DFT results

Compound; Space group; Case; Theory; Remark; Result; experiment
Pd5S2; P-1, triclinic; manganese incorporated on the palladium sublattice (MnPd) (10-fold site), 1 in 20; r2SCAN; -; "a-axis lattice constant 5.500 Å; lattice parameter b 5.839 Å; length of lattice vector c 7.346 Å; average nearest-neighbor distance at the 2-coordinate dopant site 2.432 Å; ΔV_atom/V_atom 0.119 %"; -
Pd3Au7; C2/m, monoclinic; platinum incorporated on the gold sublattice (PtAu) (site 3 of 4), 14.3% Pt; r2SCAN; -; "a-axis lattice constant 14.50 Å; lattice parameter b 4.024 Å; length of lattice vector c 5.748 Å; average nearest-neighbor distance at the 12-coordinate dopant site 2.841 Å; ΔV_atom/V_atom -1.363 %"; -
dilithium manganese silicate (Li2MnSiO4); Pmn2_1, orthorhombic; -; r2SCAN; -; "a-axis lattice constant 6.291 Å; lattice parameter b 5.340 Å; length of lattice vector c 4.966 Å"; a = 6.313, b = 5.368, c = 4.968 Å (295 K, diffraction, on the paper's own axes)
indium mononitride (InN); -; cobalt incorporated on the indium sublattice (CoIn), 1 in 18; r2SCAN; -; "a-axis lattice constant 3.530 Å; length of lattice vector c 5.699 Å; average nearest-neighbor distance at the 4-coordinate dopant site 1.973 Å; ΔV_atom/V_atom -1.703 %"; -
manganese distannide (MnSn2); I4/mcm, tetragonal; beryllium incorporated on the tin sublattice (BeSn), 1 in 16; r2SCAN; -; "a-axis lattice constant 6.747 Å; length of lattice vector c 5.649 Å; average nearest-neighbor distance at the 15-coordinate dopant site 3.399 Å; ΔV_atom/V_atom 0.021 %"; -
RaGaAs; P3m1, trigonal; -; HSE06; -; "a-axis lattice constant 4.391 Å; length of lattice vector c 5.485 Å; mass density 6.721 g/cc; mean nearest-neighbour (NN) spacing 2.939 Å; shortest interatomic contact 2.711 Å"; -
LaGaAl; P6_3/mmc, hexagonal; -; r2SCAN; -; "a-axis lattice constant 4.354 Å; length of lattice vector c 9.035 Å"; -
FeCo3Ga4; P4/mmm, tetragonal; aluminum incorporated on the gallium sublattice (AlGa) (next to 4 Co and 4 Fe), 12.5% Al; r2SCAN; doubtful: the cells may be in different spin or electronic states, so their differences needn't come from the stated change; "a-axis lattice constant 2.897 Å; length of lattice vector c 11.29 Å; average nearest-neighbor distance at the 8-coordinate dopant site 2.500 Å; ΔV_atom/V_atom -1.000 %"; -
Hg4S2SeTe; I-42m; I substituting for Te, 1 in 4; r2SCAN; -; "a-axis lattice constant 6.194 Å; length of lattice vector c 12.38 Å; average nearest-neighbor distance at the 4-coordinate dopant site 3.092 Å; ΔV_atom/V_atom 1.511 %"; -
RhMn3Te8; -; two-dimensional structure; PBEsol; -; "a-axis lattice constant 7.280 Å; vertical height h between the lowest and highest atoms 3.157 Å"; -
Zr3MoRh2; P4/mmm, tetragonal; -; r2SCAN; -; "a-axis lattice constant 3.318 Å; length of lattice vector c 9.782 Å"; -
Ag2Ti2HfS6; P-31m, trigonal; magnesium incorporated on the titanium sublattice (MgTi), 16.7% Mg; r2SCAN; -; "a-axis lattice constant 6.164 Å; length of lattice vector c 6.476 Å; average nearest-neighbor distance at the 6-coordinate dopant site 2.562 Å; ΔV_atom/V_atom 0.897 %"; -
La2NiCuO6; -; (11-20)-oriented slab, about 11 Å thick; PBEsol; -; "a-axis lattice constant 5.351 Å; lattice parameter b 7.632 Å; mean nearest-neighbour (NN) spacing 1.971 Å; vertical height h between the lowest and highest atoms 10.13 Å"; -
Sn2Pt2S3Se5; P3m1; Fe substituting for Pt (next to 6 Se), 1 in 6; rVV10; -; "a-axis lattice constant 3.787 Å; length of lattice vector c 22.08 Å; average nearest-neighbor distance at the 6-coordinate dopant site 2.465 Å; ΔV_atom/V_atom -1.001 %"; -
PtIn2; Fm-3m; Hf substituting for Pt, 1 in 8; r2SCAN; -; "a-axis lattice constant 6.473 Å; average nearest-neighbor distance at the 8-coordinate dopant site 2.936 Å; ΔV_atom/V_atom 3.284 %"; -
CsCl-type RhIn; Pm-3m; -; PBEsol; -; a-axis lattice constant 3.189 Å; a = 3.196 Å